Computed values

Calculations on LaPaAl₈C₈ (P1̄) with DFT-r2SCAN yield a bulk modulus K of 168 GPa.
Calculations on KNi4P3 (P4/mmm) with DFT-r2SCAN yield a bulk modulus K of 72 GPa.
Calculations on LiYO₂ (R3̄m) with DFT-r2SCAN yield a bulk modulus K of 91 GPa.
With r2SCAN+rVV10, we obtain for Zr₂Ge₂SiTe (Cmcm) a bulk modulus K of 66 GPa.
With DFT-r2SCAN, we obtain for MgV10Cu7 (Amm2) a bulk modulus K of 150 GPa.
Calculations on AcPdTl (P6̄2m) with DFT-r2SCAN yield a bulk modulus K of 70 GPa.
With r2SCAN+rVV10, we obtain for chalcopyrite AgGaS₂ (I4̄2d) a bulk modulus K of 72 GPa. As measured, it has a bulk modulus of 60 GPa (isothermal, static compression).
With DFT-r2SCAN, we obtain for Cs8Mg32Sb3As21 (P4/mmm) a bulk modulus K of 29 GPa.
Calculations on WIr7 (Fm-3m) with DFT-r2SCAN yield a bulk modulus K of 377 GPa.
Calculations on Ba3Ag2O5 (Cmcm) with DFT-r2SCAN yield a bulk modulus K of 80 GPa.
With r2SCAN+rVV10, we obtain for PbSn₃O₈ (C2/c) a bulk modulus K of 183 GPa.
With DFT-r2SCAN, we obtain for Ho₂ScRu₂Si₃ (Cmcm) a bulk modulus K of 120 GPa.
With DFT-r2SCAN, we obtain for LiInSeS (Pmc21) a bulk modulus K of 36 GPa.
Calculations on Cu9O10 (P-1) with r2SCAN+U+rVV10 yield a bulk modulus K of 103 GPa.
With r2SCAN+rVV10, we obtain for Mg₁₀Cd₄SnTe₁₆ (Imm2) a bulk modulus K of 35 GPa.
Calculations on ErPt₂Al₃ (P6/mmm) with DFT-r2SCAN yield a bulk modulus K of 146 GPa.
Calculations on PbMg₃Ti₄O₁₂ (R3̄) with DFT-r2SCAN yield a bulk modulus K of 56 GPa.
Calculations on UZrN₂ (R3̄m) with DFT-r2SCAN yield a bulk modulus K of 230 GPa.
Calculations on V2Re (I4/mmm) with DFT (LDA) yield a bulk modulus K of 283 GPa.
With DFT-r2SCAN, we obtain for Zr₃SiN (Cmcm) a bulk modulus K of 170 GPa.
Calculations on ScVO₄ (P2/c) with DFT-r2SCAN yield a bulk modulus K of 159 GPa. In the lab, ScVO4 (zircon, I41/amd) shows a bulk modulus of 178 GPa (300 K, high-pressure powder XRD).
With DFT-r2SCAN, we obtain for Zr₆Co₅Bi₆ (P4̄m2) a bulk modulus K of 120 GPa.
With r2SCAN+rVV10, we obtain for TlGd₄Al₃Ta₂O₁₆ (Pc) a bulk modulus K of 115 GPa.
With r2SCAN+rVV10, we obtain for Hg₄Cd₅ZnTe₂S₈ (C2) a bulk modulus K of 58 GPa.